DFT results

Calculations on magnesium molybdate [I4_1/amd, no. 141] with MACE-MPA-0 (machine-learned potential) yield an elastic modulus C11 of 119.0 GPa, an elastic modulus C12 of 109.4 GPa, an elastic modulus C13 of 60.79 GPa, an elastic modulus C33 of 120.1 GPa and an elastic modulus C44 of -83.12 GPa. With DFT-PBEsol, we obtain for InGe [Pm-3m, no. 221] (remark: doubtful: the cell is unstable against strain in DFT) an elastic modulus C11 of 51.52 GPa, an elastic modulus C12 of 66.59 GPa and an elastic modulus C44 of 13.66 GPa. Calculations on lanthanum scandate [P3m1, no. 156] with PET-OMat-S (machine-learned potential) yield an elastic modulus C11 of 177.9 GPa, an elastic modulus C12 of 132.2 GPa, an elastic modulus C13 of 57.18 GPa, an elastic modulus C33 of 125.2 GPa and an elastic modulus C44 of 54.65 GPa. With DFT-PBEsol, we obtain for AsAlN2 [P3m1, no. 156] (remark: doubtful: the cell is unstable against strain in DFT) an elastic modulus C11 of 246.3 GPa, an elastic modulus C12 of 121.5 GPa, an elastic modulus C13 of 19.68 GPa, an elastic modulus C33 of 41.12 GPa and an elastic modulus C44 of -27.17 GPa. With PET-OMat-S (machine-learned potential), we obtain for TaNiGe2 [I4/mmm, no. 139] an elastic modulus C11 of 148.8 GPa, an elastic modulus C12 of 168.8 GPa, an elastic modulus C13 of 101.8 GPa, an elastic modulus C33 of 208.7 GPa and an elastic modulus C44 of 17.06 GPa. Calculations on Ti2HgCd [Fm-3m, no. 225] with MACE-MPA-0 (machine-learned potential) yield an elastic modulus C11 of 93.20 GPa, an elastic modulus C12 of 97.58 GPa and an elastic modulus C44 of 75.00 GPa. Calculations on KPbAs [P4_2/mmc, no. 131] with SevenNet-0 (machine-learned potential) yield an elastic modulus C11 of 70.16 GPa, an elastic modulus C12 of 21.33 GPa, an elastic modulus C13 of 12.57 GPa, an elastic modulus C33 of 42.62 GPa and an elastic modulus C44 of -9.38 GPa. With MACE-MPA-0 (machine-learned potential), we obtain for RuMo2Si6 [P-3m1] an elastic modulus C11 of 156.0 GPa, an elastic modulus C12 of 148.5 GPa, an elastic modulus C13 of 99.13 GPa, an elastic modulus C33 of 300.5 GPa and an elastic modulus C44 of 124.1 GPa. Calculations on HfSi5N8 [I-4] with DFT (LDA) (remark: doubtful: the cell is unstable against strain in DFT) yield an elastic modulus C11 of 151.9 GPa, an elastic modulus C12 of 408.0 GPa, an elastic modulus C13 of 192.9 GPa, an elastic modulus C33 of 268.1 GPa and an elastic modulus C44 of 120.3 GPa. With DFT (LDA), we obtain for hafnium carbide [Fm-3m, no. 225] (on the lattice of NbC) (remark: doubtful) an elastic modulus C11 of 886.1 GPa, a Poisson's ratio ν_H in the Hill approximation of 0.244 and a longitudinal wave velocity of the polycrystalline aggregate of 7.100 km/s. Measurements on unstrained HfC (B1 NaCl, Fm-3m) find a C11 of 500 GPa (298 K). Measurements on unstrained HfC (Fm-3m) find a Poisson's ratio of 0.18 (298 K). Calculations on beta-titanium with GFN1-xTB (tight binding) (remark: doubtful: the cell is unstable against strain in DFT) yield an elastic modulus C11 of 106.8 GPa, an elastic modulus C12 of 150.6 GPa and an elastic modulus C44 of 93.10 GPa. Calculations on Na2NiCl4 [I41/amd] with PET-OMat-S (machine-learned potential) yield an elastic modulus C11 of 28.19 GPa, an elastic modulus C12 of 37.27 GPa, an elastic modulus C13 of 23.06 GPa, an elastic modulus C33 of 26.97 GPa and an elastic modulus C44 of 7.27 GPa. With DFT-PBEsol, we obtain for platinum (remark: doubtful) an elastic modulus C11 of 350.8 GPa and an elastic modulus C12 of 251.2 GPa. Measurements on it find a C11 of 348.7 GPa (single crystal, 300 K, inelastic X-ray scattering) and a C12 of 250.7 GPa (single crystal, 300 K). Calculations on ZnSnO2 [P4mm, no. 99] with optB88-vdW yield an elastic modulus C11 of 86.11 GPa, an elastic modulus C12 of 83.89 GPa, an elastic modulus C13 of 5.54 GPa, an elastic modulus C33 of 8.23 GPa and an elastic modulus C44 of -8.56 GPa. Calculations on Mo2IrCo [P3m1] with MACE-MPA-0 (machine-learned potential) yield an elastic modulus C11 of 314.1 GPa, an elastic modulus C12 of 230.6 GPa, an elastic modulus C13 of 126.8 GPa, an elastic modulus C33 of 363.4 GPa and an elastic modulus C44 of 0.50 GPa. Calculations on MgCuO2 [P-6m2, no. 187] with MACE-MPA-0 (machine-learned potential) (remark: doubtful: the cell is unstable against strain in DFT) yield an elastic modulus C11 of 143.2 GPa, an elastic modulus C12 of 153.4 GPa, an elastic modulus C13 of 105.0 GPa, an elastic modulus C33 of 260.3 GPa and an elastic modulus C44 of 68.75 GPa. Calculations on ZrSi5N8 [I-4] with PET-MAD-S 1.6 (machine-learned potential) yield an elastic modulus C11 of 260.2 GPa, an elastic modulus C12 of 303.7 GPa, an elastic modulus C13 of 189.6 GPa, an elastic modulus C33 of 273.3 GPa and an elastic modulus C44 of 127.0 GPa. With SevenNet-0 (machine-learned potential), we obtain for CdPtF6 [R-3m, no. 166] an elastic modulus C11 of 26.20 GPa, an elastic modulus C12 of 9.59 GPa, an elastic modulus C13 of 22.34 GPa, an elastic modulus C33 of 130.8 GPa and an elastic modulus C44 of 21.37 GPa. With MACE-MPA-0 (machine-learned potential), we obtain for Ba2Zr2Se3Te3 [P-6m2, no. 187] an elastic modulus C11 of 56.86 GPa, an elastic modulus C12 of 28.88 GPa, an elastic modulus C13 of 17.01 GPa, an elastic modulus C33 of 57.51 GPa and an elastic modulus C44 of -9.78 GPa. With GFN1-xTB (tight binding), we obtain for Al5P2As2Sb [I-4m2, no. 119] an elastic modulus C11 of 118.7 GPa, an elastic modulus C12 of 34.01 GPa, an elastic modulus C13 of 55.82 GPa, an elastic modulus C33 of 94.07 GPa and an elastic modulus C44 of -62.52 GPa. Calculations on LaGdO3 [P3m1] with MACE-MPA-0 (machine-learned potential) yield an elastic modulus C11 of 194.2 GPa, an elastic modulus C12 of 127.8 GPa, an elastic modulus C13 of 78.96 GPa, an elastic modulus C33 of 145.5 GPa and an elastic modulus C44 of 52.38 GPa. Calculations on Pt5B [I4/mmm, no. 139] with PET-OMat-S (machine-learned potential) yield an elastic modulus C11 of 199.1 GPa, an elastic modulus C12 of 246.9 GPa, an elastic modulus C13 of 218.9 GPa, an elastic modulus C33 of 281.3 GPa and an elastic modulus C44 of 25.35 GPa. With DFT-PBEsol, we obtain for PtCuTi [F-43m, no. 216] (remark: doubtful: the cell is unstable against strain in DFT) an elastic modulus C11 of 141.7 GPa, an elastic modulus C12 of 166.8 GPa and an elastic modulus C44 of -58.79 GPa. With MACE-MPA-0 (machine-learned potential), we obtain for CaMnB4C4 [P4/m, no. 83] an elastic modulus C11 of 371.6 GPa, an elastic modulus C12 of 281.7 GPa, an elastic modulus C13 of 33.76 GPa, an elastic modulus C33 of 155.6 GPa and an elastic modulus C44 of -12.78 GPa.